According to r2SCAN meta-GGA, Fe₅BGe₂ (space group I4/mcm) has a bulk modulus of 139 GPa.
According to r2SCAN meta-GGA, Li₂Al₂SiS₆ (space group Cc) has a calculated band gap of 3.42 eV.
According to MACE-MPA-0 (machine-learned potential), In₂Al₂SeS₃ (space group C2/m) (C2/m order with 40% unlike pairs) has a volume of 28.5 Å³/atom.
According to HSE06 hybrid DFT, VWIn (space group P3m1) (on the lattice of VWAl) has a calculated band gap of 0.00 eV.
According to BEEF-vdW, In₇GaSe₄S₄ (space group P3m1) (+1.5% uniaxial strain along [0001], other dimensions held) has a calculated smallest direct gap of 0.847 eV.
At the DFT (PBEsol) level, CdSnAsSb (space group Cc) (-1% uniaxial strain along [001]) shows an energy relative to the unstrained cell of 0.608 meV/atom and a uniaxial stress, positive in tension of -0.586 GPa.
At the r2SCAN+rVV10 level, MgSnSi₂O₆ (space group R3̄) (R3 order with 75% unlike pairs) shows a volume of 12.4 Å³/atom.
At the r2SCAN+D3(BJ) level, PdNb₂S₆ (palladium niobium sulfide) (space group C2/m) (+2.4% biaxial strain in the (010) plane) shows a longest distance from Pd to its first shell of neighbours of 2.360 Å and a strain normal to the (010) plane of -0.531 %.
At the G0W0+BSE level, MgAl₂GeO₆ (space group P3̄m1) (-1.6% biaxial strain in the (0001) plane) shows a refractive index at 589 nm with excitons of 1.687.
At the HSE06 hybrid DFT level, C12H30I4N2 (space group C2/m) (at 3 GPa) shows a calculated smallest direct gap of 2.892 eV.
According to PBEsol+DMFT, Cd2MnPN4 (space group Amm2) (on the lattice of Zn2MnPN4) has a largest lasting moment of a d shell in the paramagnet of 3.754 μB and a largest instantaneous moment of a d shell of 3.876 μB.
At the vdW-DF-cx level, Mn2Pd4InSn (space group R-3m) (spins alternating (0001) planes) (remark: doubtful: it includes the strain energy of another functional's geometry) shows an energy relative to the ferromagnetic start of 12.40 meV per Mn atom.
According to PBE0, Cd₂Mg₂Se₃Te (space group P3m1) has a calculated smallest direct gap of 2.011 eV and a median energy of the optical transitions of 6.799 eV.
At the vdW-DF2 level, W4SeTe7 (space group P3m1) (remark: doubtful: the gap is so narrow that the bands may be inverted) shows a hole mass (harmonic mean over directions) of 1.255 m_e.
According to DFT (PBEsol), PbNbO₃ (lead niobium oxide) (space group Pm3̄m) (on the lattice of PbTiO3) has a reflectance at 589 nm of 56.84 %, a refractive index at 589 nm of 0.432, an extinction coefficient at 589 nm of 1.397, a refractive index at 193 nm of 2.698 and an extinction coefficient at 193 nm of 1.790.
At the DFT (PBEsol) level, B20 CoSi (space group P213) (+2% uniaxial strain along [111]) shows an energy relative to the unstrained cell of 4.149 meV/atom and a uniaxial stress, positive in tension of 6.214 GPa.
At the PBEsol+SOC level, U₃O₈ (uranium oxide) (space group Cmmm) (+2.25% biaxial strain in the (010) plane, other dimensions held) (remark: doubtful) shows a density of states within about 0.4 eV of the Fermi level of 0.960 states/eV per atom, a largest spin moment on one atom of 0.474 μB and a largest orbital moment on one atom, in size of 0.737 μB.
At the r2SCAN meta-GGA level, Ba₄TeSI₂ (space group Imma) shows a density of states within about 0.4 eV of the Fermi level of 0.449 states/eV per atom and an energy relative to the P2/m order of 4.424 meV/atom.
At the DFT (PBEsol) level, intermetallic Zn₃PrBi₂ (space group P3̄m1) (+1.2% biaxial strain in the (0001) plane) shows a strain normal to the (0001) plane of -0.826 %.
At the DFT-LDA level, intermetallic RuIrNi₃Al₅ (space group P4mm) (+3% biaxial strain in the (001) plane) shows a density of states within about 0.2 eV of the Fermi level of 0.339 states/eV per atom.
According to DFT (PBEsol), intermetallic Mn₄Co₈SnPb₃ (space group Pm3̄m) (+1.6% uniaxial strain along [001], other dimensions held) has a calculated band gap of 0.00 eV.
According to HSE06 hybrid DFT, ScAgSe₂ (scandium silver selenide) (space group P3̄m1) (+0.75% biaxial strain in the (10-10) plane) has a calculated smallest direct gap of 2.288 eV, a hole mass (harmonic mean over directions) of 0.300 m_e, an energy relative to the unstrained cell of 0.736 meV/atom and a mean in-plane stress, positive in tension of 0.768 GPa.
At the WC level, MoN (molybdenum nitride) (space group P6₃/mmc) shows a density of states within about 0.2 eV of the Fermi level of 0.390 states/eV per atom.
At the r2SCAN meta-GGA level, CuInSe₂ (copper indium selenide) (space group Ima2) (C2 order) shows a volume of 24.6 Å³/atom. In experiments on CuInSe2 (I-42d), the volume is 24.30 Å³/atom (293 K, diffraction).
At the r2SCAN meta-GGA level, FeV₂TeS₅ (space group Cm) (remark: doubtful) shows a spin polarisation near the Fermi level of -27.93 %.
According to MACE-MPA-0 (machine-learned potential), CoAu₇Si₂ (cobalt gold silicide) (space group I4/mmm) has a shear modulus (Hill average) of 23.48 GPa, a Young's modulus (Hill average) of 66.03 GPa, an elastic constant C11 of 140.5 GPa, an elastic constant C12 of 97.63 GPa, an elastic constant C13 of 107.9 GPa and an elastic constant C33 of 151.2 GPa.
According to r2SCAN meta-GGA, Ba₂FeTaO₆ (barium iron tantalum oxide) (space group P4/mmm) (-0.8% biaxial strain in the (001) plane) (remark: not the ground state) has a net moment of 0.47 μB/atom.
At the revTPSS level, intermetallic VRhAu (space group I4mm) (on the lattice of NbRhAu) shows a net moment of 0.18 μB/atom.
According to B1WC, Na₃TaF₈ (sodium tantalum fluoride) (space group C2/c) (-2% biaxial strain in the (100) plane) has a calculated smallest direct gap of 6.873 eV.
At the rVV10 level, Ag (space group Im-3m) (at 2 GPa) shows a volume of 17.9 Å³/atom. Measurements on Ag (Fm-3m) at ambient pressure find a volume of 17.06 Å³/atom (diffraction).
At the PBEsol0 level, Sc₂Y₂GaN₅ (scandium yttrium gallium nitride) (space group R3̄m) shows a volume of 11.9 Å³/atom.
At the r2SCAN meta-GGA level, ZnMoF6 (space group P4/mmm) (P4/mmm order with 33% unlike pairs) shows a density of states within about 0.4 eV of the Fermi level of 0.283 states/eV per atom, a spin polarisation near the Fermi level of 80.17 %, a largest spin moment on one atom of 1.847 μB and an energy relative to the Fm-3m order of 157.7 meV/atom.